rock-salt VN by DFT (r2SCAN) -> volume 8.9 Å³/atom; vs measured: volume = 8.82 Å³/atom (293 K, diffraction)
orthorhombic intermetallic Fe4GaAl3 (Pmmm) by DFT (r2SCAN) -> energy of the cheapest swap of two unlike atoms 0.01 eV
monoclinic Cu2Ta4O11 (copper tantalum oxide) (C2/c) by hybrid DFT (HSE06) -> formation energy -2.49 eV/atom
SrCu4As2 (R-3m), (10-14) surface by DFT (r2SCAN) -> surface energy 0.74 J/m2
monoclinic Sc2Ta3Ge4 (scandium tantalum germanide) (P21/c) by r2SCAN+rVV10 -> density 9.86 g/cm³, energy above competing phases -64 meV/atom, cohesive energy 6.20 eV/atom, states at Fermi level 0.38 per eV per atom
Bi2Os2O7 pyrochlore, (100) surface plane by DFT-PBEsol -> work function 4.42 eV
monoclinic CsAg2AuTe2 (cesium silver gold telluride) (C2/m) by r2SCAN+rVV10 -> volume 29.7 Å³/atom
orthorhombic Ta3GaC (tantalum gallium carbide) (Cmcm), Li as a dilute alloying solute by DFT (r2SCAN) -> heat of solution of Li 0.93 eV, heat of solution of Li at saturation 1.48 eV, change of volume by one atom of Li -1.1 Å³
orthorhombic Sc2Mo3Ge4 (scandium molybdenum germanide) (Pnma) by DFT (r2SCAN) -> bulk modulus 162 GPa
tetragonal Zn2SiSe4 (I-4), neutral missing Se atom (v_{Se}) by DFT (r2SCAN) -> change of the net moment by a vacancy 0.00 μB
tetragonal TiTaC2 (titanium tantalum carbide) (P4/mmm), neutral missing C atom (v_{C}) by DFT (r2SCAN) -> change of the net moment by a vacancy 0.00 μB
AlZr3N2 (P63/mmc), (10-11) surface by r2SCAN+rVV10 -> surface energy 2.09 J/m2